DFT results

crystal	space group	case	method	remark	result	experimental value
BaFeSb2O6	R3, no. 146	-	PBEsol+SOC	-	calculated band gap 0.17 eV	-
KMg4PAs2	P4/mmm	at 3 GPa	GLLB-SC	-	mean electron mass 0.35 m_e	-
Ti4CdSiC2	P-6m2	-	PBEsol	-	lowest optical phonon at the zone centre (negative if imaginary) 80.32 cm⁻¹	-
CdZnGeSe4	I-4, no. 82	-3% isotropic strain within the (001) plane	HSE06	-	mean electron mass 0.17 m_e	-
TiPtO4	P2/m, no. 10	-	HSE06+D3(BJ)	doubtful: it includes the strain energy of another functional's geometry	energy of formation -1.84 eV/atom	-
Rb2AsSiH	P2_1/m, no. 11	-	PBEsol	-	transverse speed of sound in a polycrystal 1.616 km/s; elastic Debye temperature 179.9 K	-
SiH4	C2/c, no. 15	-	r²SCAN+rVV10	-	mean electron mass 0.67 m_e	-
BaNb2O6	Pmma, no. 51	+1.2% isotropic strain within the (001) plane	PET-OMat-S (machine-learned potential)	-	energy relative to the unstrained cell 3.664 meV/atom; mean in-plane stress, positive in tension 3.242 GPa	-
BaAg2SiSe4	I-42m, no. 121	-	M06-SX	-	calculated band gap 1.44 eV	band gap 1.83 eV (tetragonal)
ZrCoPtAl	F-43m, no. 216	-	PBEsol+DMFT	-	calculated band gap 0.00 eV	-
Ta4Fe2NiPdSn4	I-4	-	PBEsol	without LO-TO splitting	top optical phonon 293 cm-1	-
In3GaAs4	I4/mmm	at 2 GPa	r²SCAN+D3(BJ)	-	density of states within about 0.2 eV of the Fermi level 0.520 states/eV per atom	-
Sc4AuHgC2	P-6m2	-	PET-OMAD-S (machine-learned potential)	-	volume 16.8 Å³/atom	-
A15 V3Sn	-	-	PBEsol+SOC	-	density of states within about 0.2 eV of the Fermi level 1.628 states/eV per atom	-
MgFePd6	P4/mmm, no. 123	+2% isotropic strain within the (001) plane	HSE06	-	calculated band gap 0.00 eV	-
Mg2SiGeP2As2	C2	C2 order with 50% unlike pairs	PET-OMat-S+D3(BJ) (machine-learned potential)	-	energy of formation -0.29 eV/atom	-
CrCu3	Pm-3m, no. 221	fixed CrIr3 cell	PET-OMat-S (machine-learned potential)	-	bulk modulus 77 GPa	-
PtNi4Al5	P4/m, no. 83	-	PBEsol	-	energy of formation -0.73 eV/atom	-
W7Ni	Im-3m, no. 229	-	EAM (force field)	-	longitudinal speed of sound in a polycrystal 5.033 km/s; transverse speed of sound in a polycrystal 2.796 km/s; elastic Debye temperature 371.7 K	-
Co2Pt7	P-31m, no. 162	-	LDA+SOC	-	net moment 0.62 μB/atom	-
BSe	P63/mmc	-	v2-sregTM	-	density of states within about 0.2 eV of the Fermi level 0.185 states/eV per atom; mean Fermi velocity 10.44 10⁵ m/s	-
YNi2B2	Fddd, no. 70	uniaxially strained by -2% along [001]	PBEsol+DMFT	-	largest lasting moment of a d shell in the paramagnet 0.007 μB; largest instantaneous moment of a d shell 1.066 μB; mass enhancement of the quasiparticles 1.094	-
Fe7Al2	P-3m1	-	PBEsol+DMFT	-	calculated band gap 0.00 eV	-
AlCl2Br	C2/m, no. 12	-	HSE06+D3	-	lattice constant a 11.92 Å; lattice constant b 7.381 Å; lattice constant c 7.320 Å; density 2.249 g/cm³; mean distance to the nearest neighbour 2.162 Å; β of the conventional cell 125.4 °	-
B4P3Bi	I-42m, no. 121	-	r2SCAN	-	density 5.353 g/cm³; mean distance to the nearest neighbour 2.011 Å; lattice constant a 4.756 Å; lattice constant c 9.467 Å; mean distance from the B site to its 4 nearest neighbours 2.065 Å	-
double perovskite Ba2UZnO6	-	+4.5% isotropic strain within the (001) plane	HISS	-	calculated band gap 4.42 eV	-
Fe2Pt7	P-31m, no. 162	-	LDA	-	net moment 0.90 μB/atom	-
MgSc2GeO6	R3, no. 146	-	PBEsol	-	lowest optical phonon at the zone centre (negative if imaginary) 203.1 cm⁻¹; mean electronic relative permittivity 4.328; long-wavelength refractive index (mean over directions) 2.080; birefringence (extraordinary less ordinary index) -0.058	-
ZrGeO4	I4_1/amd, no. 141	-	PBEsol	-	volume 11.7 Å³/atom	ZrGeO4 (I41/a): volume 10.41 Å³/atom (diffraction)
Na2H4InO4Cl	P4/nmm, no. 129	-	LDA	doubtful	hole mass (harmonic mean over directions) 5.609 m_e	-
Nb4Co3Ni3Ga2	Pm	-	r2SCAN	-	density of states within about 0.4 eV of the Fermi level 1.093 states/eV per atom	-
SnGeSe2	Imma, no. 74	-	OFR2	-	energy relative to the R-3m order 13.26 meV/atom	-